Computed values

[DFT-HSE06] anti-CdCl2-type Cs2O [R-3m], -1% biaxial strain in the (0001) plane: calculated smallest direct gap = 2.548 eV [measured: unstrained Cs2O (R-3m): smallest direct gap = 2.2 eV (powder, 4.2 K, optical absorption)]
[PBEsol0] As6 Ga1 In5 [P-4m2, tetragonal], under 1.5 GPa: calculated smallest direct gap = 1.209 eV
[vdW-DF-C09] CuBiBr2I2 [P2/m], at 6 GPa: calculated smallest direct gap = 0.610 eV
[LAK] Al1 As1 In7 P7 [Pm, monoclinic]: calculated smallest direct gap = 1.568 eV
[DFT-HSE06] Mg2Cd4Se3Te3 [P3m1], at 6 GPa: calculated smallest direct gap = 1.632 eV
[DFT-HSE06] indium monosulfide, two-dimensional (2D) nanosheet: calculated smallest direct gap = 2.671 eV
[DFT-r2SCAN] rock-salt lanthanum arsenide (remark: doubtful: the gap is so narrow that the bands may be crossed or inverted): calculated smallest direct gap = 0.396 eV
[DFT-PBEsol] AgBi2S3Br [P21/m], +1.2% uniaxial strain along [100]: calculated smallest direct gap = 1.233 eV
[rVV10] Bi2 Ge1 S7 Sb2 [P3m1, trigonal]: calculated smallest direct gap = 0.465 eV
[GLLB-SC] tetragonal silicon disulfide: calculated smallest direct gap = 5.570 eV
[DFT-HSE06] Mo1 S1 Se1 Te2 W1 [P3m1, trigonal], ε_[11-20] = -0.8%, uniaxial: calculated smallest direct gap = 1.342 eV
[DFT-PBEsol] O6 Sr2 Ti1 Zr1 [Fm-3m, cubic], +1% (111) biaxial strain: calculated smallest direct gap = 2.343 eV
[PBE0] Al1 Ca2 O6 Ta1 [P4/mmm, tetragonal]: calculated smallest direct gap = 4.396 eV
[DFT-HSE06] alpha-lead(II) oxide: calculated smallest direct gap = 3.227 eV [measured: smallest direct gap = 2.84 eV (300 K, optical absorption)]
[HSEsol] magnesium silicon nitride [P3m1, trigonal], with the lattice vectors of MgGeN2: calculated smallest direct gap = 2.238 eV [measured: MgSiN2 (Pna21): smallest direct gap = 6.35 eV (film, optical transmittance)]
[GW (G0W0 from PBEsol)] Al1 As3 Ga2 [Imm2, orthorhombic], ε_[010] = +1.6%, uniaxial: calculated smallest direct gap = 1.580 eV
[DFT-r2SCAN] La2 Lu1 O6 Y1 [P3m1, trigonal], ε_[0001] = +1%, uniaxial: calculated smallest direct gap = 4.673 eV
[GW (G0W0 from PBE)] cadmium chloride [P4_2/nmc, tetragonal]: calculated smallest direct gap = 4.685 eV [measured: CdCl2 (R-3m): band gap = 6.4 eV (single crystal, near-normal-incidence reflectance)]
[DFT-HSE06] Ag1 Br4 Sb1, two-dimensional (2D) nanosheet: calculated smallest direct gap = 2.424 eV
[GW (G0W0 from PBE)] LaAgZnAs2 [P3m1]: calculated smallest direct gap = 0.252 eV
[PBE+D3(BJ)] CuAlO2 [R3m], at 4.5 GPa: calculated smallest direct gap = 1.615 eV
[DFT-HSE06] Bi1 S1 Sb1 Te2 [R3m, rhombohedral]: calculated smallest direct gap = 0.379 eV
[DFT (LDA)] Ge4 Si3 Zr1 [P3m1, trigonal] (remark: doubtful: the gap is so narrow that the bands may be crossed or inverted): calculated smallest direct gap = 0.414 eV
[HSE06@PBE] Br3 Cl3 Cs3 K1 Rb2 [Cmm2, orthorhombic], (010) plane strained biaxially by +3.6%, remaining dimensions unchanged: calculated smallest direct gap = 5.131 eV
[HSE06@PBE] vacancy-ordered double perovskite cesium platinum iodide, +0.8% (111) biaxial strain: calculated smallest direct gap = 1.330 eV [measured: unstrained Cs2PtI6 (Fm-3m): optical gap = 1.3 eV (powder, UV-vis-NIR with integrating sphere)]
[DFT-HSE06] Al1 As1 In3 P3 [P3m1, trigonal], ε_[0001] = +1.5%, uniaxial: calculated smallest direct gap = 1.247 eV
[GW (G0W0 from PBE)] As1 Be1 Li1 [P4/nmm, tetragonal], ε_[100] = +1%, uniaxial: calculated smallest direct gap = 1.911 eV
[rSCAN] SrCaPI [Pmm2]: calculated smallest direct gap = 1.466 eV
[DFT-r2SCAN] titanium orthosilicate [Pmmm, orthorhombic], under 5 GPa: calculated smallest direct gap = 1.644 eV
[PBE0@PBE] ordered Sn0.5Ge0.5O [P4/nmm, tetragonal], ε_[110] = +2%, uniaxial: calculated smallest direct gap = 3.260 eV
[DFT (LDA)] AlN [P-6m2] (remark: doubtful: the gap is so narrow that the bands may be crossed or inverted): calculated smallest direct gap = 1.520 eV [measured: AlN (F-43m): smallest direct gap = 5.93 eV (film, spectroscopic ellipsometry)]
[r2SCAN+D4] Sb2TeSe [P3m1], +2% biaxial strain in the (0001) plane (remark: doubtful: the gap is so narrow that the bands may be crossed or inverted): calculated smallest direct gap = 0.145 eV